Simulation summary

- Y2ScPt6Pd3 [C2/m, No. 12], +0.75% biaxial strain parallel to (010): PET-MAD-S 1.6 (machine-learned potential) frequency of the lowest Γ-point optical mode (negative values denote imaginary frequencies) 62.99 cm-1
- rhombohedral perovskite potassium niobium oxide, +4.5% [11-20] uniaxial strain: DFT (PBEsol) frequency of the lowest Γ-point optical mode (negative values denote imaginary frequencies) 148.2 cm-1, orientation-averaged phonon thermal conductivity at 300 K 7.522 W/(m·K), mean phonon thermal conductivity κ_ph at 300 K, excluding phonon-isotope scattering 7.557 W/(m·K); vs observed: unstrained KNbO3 (orthorhombic, Amm2): thermal conductivity = 4 W/(m K)
- PbHgSeTe [P3m1, No. 156], keeping the CdHgSeTe lattice: r2SCAN meta-GGA (remark: doubtful: a control may not isolate what it is meant to, or may not be quite as described) frequency of the lowest Γ-point optical mode (negative values denote imaginary frequencies) -25.71 cm-1
- BaMg3La2 [P4/mmm], -1.5% uniaxial strain along [110]: PET-OMAD-S (machine-learned potential) frequency of the lowest Γ-point optical mode (negative values denote imaginary frequencies) 53.41 cm-1
- Bi2O2Se (bismuth oxyselenide) [I4/mmm, No. 139], +3.6% [100]/[001] shear strain: r2SCAN meta-GGA frequency of the lowest Γ-point optical mode (negative values denote imaginary frequencies) 28.61 cm-1, orientation-averaged phonon thermal conductivity at 300 K 1.821 W/(m·K), lattice thermal conductivity perpendicular to the c axis at 300 K 2.207 W/(m·K), c-axis lattice thermal conductivity at 300 K 1.049 W/(m·K), mean phonon thermal conductivity κ_ph at 300 K, excluding phonon-isotope scattering 1.827 W/(m·K); vs observed: unstrained Bi2O2Se (I4/mmm): thermal conductivity = 1 W/(m K) (polycrystal, 295 K, measured total); unstrained Bi2O2Se (I4/mmm): thermal conductivity = 1.74 W/(m K) (single crystal, in the basal plane, 300 K, frequency-domain thermoreflectance), thermal conductivity = 0.92 W/(m K) (single crystal, along c, 300 K, frequency-domain thermoreflectance)
- ordered W0.5Mo0.5Rh [P4/mmm, No. 123]: DFT-LDA frequency of the lowest Γ-point optical mode (negative values denote imaginary frequencies) 127.6 cm-1
- TiPtAuLi [I-4m2], on the lattice of TiPtAuCu: r2SCAN meta-GGA frequency of the lowest Γ-point optical mode (negative values denote imaginary frequencies) 78.10 cm-1, phonon-limited basal-plane resistivity at 300 K 24.23 μΩ cm, phonon-limited electrical resistivity ρ_c at 300 K 63.35 μΩ cm, electron-phonon coupling constant λ 0.158, electronic MFP λ_e (T = 300 K) 16.67 nm
- 2H-silver aluminum oxide, -0.75% biaxial strain parallel to (11-20): r2SCAN+D3(BJ) frequency of the lowest Γ-point optical mode (negative values denote imaginary frequencies) 38.81 cm-1, mean clamped-ion dielectric constant 5.317, directionally averaged long-wavelength refractive index 2.306
- In4Ga2P3As3 [P3m1, No. 156], at 2 gigapascals: HSE06 hybrid DFT frequency of the lowest Γ-point optical mode (negative values denote imaginary frequencies) 32.97 cm-1
- CaPdGa2Si [I4mm, No. 107]: HSE06 hybrid DFT frequency of the lowest Γ-point optical mode (negative values denote imaginary frequencies) 128.7 cm-1
- Cs2PbF6 [P-3m1], at 4.5 GPa: r2SCAN meta-GGA frequency of the lowest Γ-point optical mode (negative values denote imaginary frequencies) 81.85 cm-1, mean clamped-ion dielectric constant 2.535, directionally averaged long-wavelength refractive index 1.592, birefringence Δn (n_e − n_o) -0.024
- BaMnGa2Ge [P4/mmm], +2.4% biaxial strain in the (100) plane: DFT (PBEsol) frequency of the lowest Γ-point optical mode (negative values denote imaginary frequencies) 94.55 cm-1